Bi4Zr4Cd3Mg in No. 38 / PET-OMat-S (machine-learned potential) / B0 55 GPa
SiH3F in No. 14 / HSE06+D3 / me* 0.98 m_0
rock-salt CsF in No. 225 / r²SCAN / directional harmonic mean hole mass ⟨1/mh*⟩⁻¹ 1.965 m_0
Pb4HgTe5 in C2/m / HSE06 / mean distance d_avg of the 6 nearest atoms from the Hg site 3.134 angstrom
Ta2MnRu in P4/mmm / r²SCAN / D(E) averaged from about 0.2 eV below to about 0.2 eV above EF 0.597 states/eV per atom / average electron speed at the Fermi level 3.527 10⁵ m/s / largest atomic spin magnetic moment 0.000 Bohr magnetons
PdLi6 in R-3m / PBEsol / ΔHf -0.14 eV atom⁻¹
WAu3 in Pmmn / r²SCAN / theoretical Eg 0.00 eV
V2BiRbO6 in No. 121 / LDA / D(E) averaged from about 0.2 eV below to about 0.2 eV above EF 0.423 states/eV per atom / spin polarisation in the vicinity of the Fermi level 0.82 % / largest atomic spin magnetic moment 0.324 Bohr magnetons
powellite (MoCaO4), -0.8% isotropic strain within the (100) plane / PBEsol / V/N 12.7 Å3/atom [measured: unstrained MoCaO4 (I41/a): volume = 12.98 Å³/atom (diffraction)]
RuFe2Cr in No. 139 / BEEF-vdW (remark: doubtful) / D(E) averaged from about 0.2 eV below to about 0.2 eV above EF 1.067 states/eV per atom / average electron speed at the Fermi level 3.406 10⁵ m/s / spin polarisation in the vicinity of the Fermi level -38.97 % / largest atomic spin magnetic moment 1.303 Bohr magnetons
CaCuAuSn2 in P-1 / r²SCAN / V/N 22.8 Å3/atom
Rh3IrAl4 in P4/mmm / HSE06 / D(E) averaged from about 0.2 eV below to about 0.2 eV above EF 0.161 states/eV per atom
2H-NiSrO3, P = 3 GPa / rev-vdW-DF2 / directional harmonic mean hole mass ⟨1/mh*⟩⁻¹ 3.309 m_0
LaKF4 in P4/mmm / HSE06 / theoretical minimum vertical band gap 9.279 eV
Hf2RuPt in Pmmm / SevenNet-0 (machine-learned potential) (remark: doubtful: it relaxed to a cell whose proportions differ from the given one's by over 8%) / Debye temperature ΘD from the average sound velocity 124.8 K
Al2LuMg3N3O3 in No. 12 / r²SCAN / ρ 5.519 g/cc / average nearest-neighbour interatomic distance 2.028 angstrom / cell parameter a 9.539 angstrom / lattice constant b 4.358 angstrom / c-axis lattice parameter 6.009 angstrom / interaxial angle β in the conventional cell 109.3 °
Mo8Ni in No. 139 / PET-OMat-S (machine-learned potential) (remark: without LO-TO splitting) / maximum zone-center phonon frequency (no LO-TO splitting) 239 cm^-1
CdPb3SeTe3 in No. 8, P = 4 GPa / PET-OMat-S (machine-learned potential) / V/N 29.8 Å3/atom
Mo6NbTaTi in No. 149, +0.75% isotropic strain within the (0001) plane / r²SCAN / relative change in the (0001) interplanar spacing -0.955 %
Al2Mn3Si in No. 65 / rVV10 / D(E) averaged from about 0.2 eV below to about 0.2 eV above EF 0.574 states/eV per atom / spin polarisation in the vicinity of the Fermi level -37.94 % / largest atomic spin magnetic moment 2.071 Bohr magnetons / magnetocrystalline anisotropy K per atom (K > 0 for an easy axis) -0.100 meV/atom / magnetocrystalline anisotropy energy density (positive for an easy axis) -1.268 MJ/m³ / μ_orb of the most magnetic element 0.017 Bohr magnetons
Mg2Zn4SeTe5 in P3m1 / PBEsol / B0 46 GPa
TiCo6Si4 in No. 187, P = 8 GPa / MS2 / theoretical Eg 0.00 eV
Sc2O3 in No. 12 / SOGGA11 (remark: doubtful) / me* 3.02 m_0
pyrite-type SiN2, (001) plane strained biaxially by +2.4%, remaining dimensions unchanged / PBEsol (remark: doubtful) / directional harmonic mean hole mass ⟨1/mh*⟩⁻¹ 0.709 m_0
TlKMg2Cs2Te4 in No. 8 / r²SCAN / V/N 42.0 Å3/atom
Sn8GeSi7 in P-4 / r²SCAN / theoretical minimum vertical band gap 0.352 eV
Al2InSc3N6 in No. 38 / HSE06 / V/N 10.6 Å3/atom
ZnCuIrRu in No. 216 / v2-sregTM (remark: doubtful: the average over energy may be far from the value at the Fermi level itself, and can even change the other way) / D(E) averaged from about 0.2 eV below to about 0.2 eV above EF 0.904 states/eV per atom
Fe5Co2Ni in I4/mmm / PBEsol / cell parameter a 5.612 angstrom / c-axis lattice parameter 5.603 angstrom / ρ 8.577 g/cc / average nearest-neighbour interatomic distance 2.429 angstrom
Kr in No. 194, -1% [1-100] uniaxial strain / ωB97X / theoretical minimum vertical band gap 12.92 eV [measured: unstrained Kr (Fm-3m): band gap = 11.6 eV (exciton series limit in absorption and reflection)]
CdPb4S3Se2 in No. 139, -2.4% [001] uniaxial strain / GW (G0W0@r2SCAN) / theoretical Eg 0.94 eV
C8H18As2O4 in No. 12 / LDA (remark: doubtful: it includes the strain energy of another functional's geometry) / ΔHf -0.41 eV atom⁻¹